tetragonal Hg4MgTe5 (I-4m2, no. 119), (100) surface | r2SCAN+rVV10 | E_surf 0.30 J m-2
tetragonal Nb3Te2 (I4/mmm, no. 139) | vdW-DF-cx | crystallographic density D_x 8.08 g/cc | formation energy with respect to competing phases -2 meV/atom | DOS at the Fermi level 0.52 per eV per atom
HoNiBi (F-43m) | HSE (remark: 4f levels left out) | theoretical E_g^dir 1.10 eV | theoretical band gap in the presence of spin-orbit coupling 0.24 eV
LiBiBr4 (C2/m), (100) surface | r2SCAN+D4 | E_surf 0.07 J m-2
monoclinic Cr3P2O8 (P21/c, no. 14) | r2SCAN+U | crystallographic density D_x 3.75 g/cc | formation energy with respect to competing phases 41 meV/atom
tetragonal TcNb3 (P4/mmm, no. 123), (110) surface | r²SCAN | E_ad (intact N2, r2SCAN) -3.35 eV
orthorhombic In2RhLa (Cmcm, no. 63) | r²SCAN | volume 23.2 Å³/atom; vs lab value: volume = 22.85 Å³/atom (diffraction)
tetragonal In3Pt12Ti (P4/mmm, no. 123) | r²SCAN | crystallographic density D_x 17.86 g/cc | formation energy with respect to competing phases 0 meV/atom | cohesive energy 5.58 eV per atom | DOS at the Fermi level 0.68 per eV per atom
Cs2Ti5O11 (C2/m) | r2SCAN+U (remark: the crystal is unstable) | decomposition energy per O2 released 7.67 eV per molecule
Ag6ScF12 (R-3) | r2SCAN+rVV10 (remark: the magnetic order is undecided) | net magnetic moment μ 0.16 μB/atom
K2MgHfO4 (P2/m) | r²SCAN | rigidity modulus 64 GPa | elastic modulus (E) 160 GPa
YSi2 (P6/mmm), dilute Pt solute | r²SCAN | dissolution energy of platinum -3.42 eV | solution energy of Pt at the solubility limit -0.75 eV | Pt-induced volume change per dopant atom -0.4 Å³
tetragonal Ag2Pm3 (P4/mmm, no. 123) | r²SCAN | volume 27.4 Å³/atom
monoclinic TiAs2O7 (C2/c, no. 15), neutral point defect v(O) | r²SCAN | change in net magnetic moment per vacancy 0.00 Bohr magnetons
Ca3Au2Bi2 (Immm), (110) surface | r²SCAN | work function 3.74 eV
cubic Sc16Ge7BSe32 (P-43m, no. 215) | HSEsol | E_form -1.35 eV per atom